BaYFe2O5 (Pmma): theory against experiment

Volume: calculated: HSE06 hybrid DFT 12.94 Å³/atom; r2SCAN meta-GGA 12.76 Å³/atom; r2SCAN+U 13.04 Å³/atom | expt.: 12.97 Å³/atom (diffraction); 12.96 Å³/atom (diffraction); 12.89 Å³/atom (diffraction)